Computed values

[DFT-PBEsol] ordered Si0.5Ge0.5 in P4_322, #95, under uniaxial strain of -1.2% in the [001] direction: atomic volume = 21.2 Å^3/atom
[rVV10] SeOF2 (selenium oxydifluoride) in P2_1/m, #11: atomic volume = 15.7 Å^3/atom; vs lab value: SeOF2 (Pca21): volume 16.44 Å³/atom (diffraction)
[MACE-MPA-0 (machine-learned potential)] Zn2SnGePAs3 in P1: atomic volume = 24.1 Å^3/atom
[DFT-PBEsol] Cd2Zr3O8 in C2/m, #12: atomic volume = 14.0 Å^3/atom
[r2SCAN+D3(BJ)] HfSeTe in P3m1, #156, under uniaxial strain of +3.6% in the [11-20] direction: atomic volume = 28.6 Å^3/atom
[TM] Zr4CN in Cmmm, #65, +1% (010) biaxial strain: atomic volume = 16.7 Å^3/atom
[PET-OMat-S (machine-learned potential)] η-AuSn4 in Ccce, #68, under uniaxial strain of +0.8% in the [001] direction: atomic volume = 26.5 Å^3/atom; vs lab value: unstrained AuSn4 (Aea2): volume 24.84 Å³/atom (diffraction)
[DFT-r2SCAN] NbRu5 in Cmmm: atomic volume = 14.3 Å^3/atom
[vdW-DF3-opt2] GaAsS4 in I-4, #82, P = 1.5 GPa: atomic volume = 21.8 Å^3/atom
[PET-MAD-S 1.6 (machine-learned potential)] Ti2Ru in P4/mmm, #123: atomic volume = 15.4 Å^3/atom
[PBEsol+D3(BJ)] Cu2Bi2O2SSe in P4mm, #99, under uniaxial strain of -1.2% in the [001] direction: atomic volume = 15.6 Å^3/atom
[DFT-PBEsol] KAuF6 in R-3m: atomic volume = 15.7 Å^3/atom; vs lab value: volume 14.83 Å³/atom (diffraction)
[DFT-r2SCAN] SrAuZnSi2 in F222: atomic volume = 19.3 Å^3/atom
[DFT-r2SCAN] TiGe3O8 in P2/m, #10: atomic volume = 9.6 Å^3/atom
[DFT-PBEsol] ordered Al0.75Ga0.25Te in Pm-3m, #221: atomic volume = 24.2 Å^3/atom
[DFT-HSE06] Zr2AgGa in P4/mmm, #123: atomic volume = 19.2 Å^3/atom